DFT results

Crystal, Space group, Case, experimental value, Theory, Remark, Result
AgAuZnCl4, I-4, -, -, PBEsol, -, density ρ 4.631 g/cm3; avg. NN distance r_NN 2.344 angstrom; cell length a 5.969 angstrom; unit-cell edge length c 10.31 angstrom; average distance from Ag to its 4 nearest neighbors 2.543 angstrom; average distance from Au to its 4 nearest neighbors 2.532 angstrom
V2CrMoPt8, Fmmm, -, -, PBEsol, not the ground state, density of states N(E) averaged over approximately E_F ± 0.4 eV 0.726 states/eV per atom; spin polarization near the Fermi level 10.47 %; arithmetic mean of the Voigt and Reuss shear moduli 138.7 GPa; Young's modulus (Voigt–Reuss–Hill average) 356.9 GPa; ω_max(Γ) of the simulation cell 239.0 1/cm; largest on-site spin moment 1.526 μ_B
GaB2NP2, P3m1, -, -, PBEsol, -, volume 11.7 Å³/atom
Rb2AcYTe4, P2/m, -, -, SevenNet-l3i5 (machine-learned potential), without LO-TO splitting, ω_max(Γ) 136 1/cm
MgCd2O3, P-3m1, "+1.5% biaxial strain in the (0001) plane, other dimensions held", -, N12, -, strain-induced change in total energy 4.588 meV/atom; average in-plane stress (σ_xx + σ_yy)/2 (tensile > 0) 4.504 GPa
spinel ZnGa2O4, Fd-3m, -0.5% uniaxial strain along [111], unstrained ZnGa2O4 (Fd-3m): highest zone-centre phonon = 714 cm⁻¹ (Raman), r2SCAN+D3(BJ)-ATM, without LO-TO splitting, ω_max(Γ) 717 1/cm
In2Ga4PAs5, Pmm2, -3.6% uniaxial strain along [001], -, GFN1-xTB (tight binding), -, strain-induced change in total energy 4.673 meV/atom; uniaxial stress σ (positive in tension) -1.656 GPa
VSe4, P4/mcc, -, -, SG4, -, bulk modulus K 57 GPa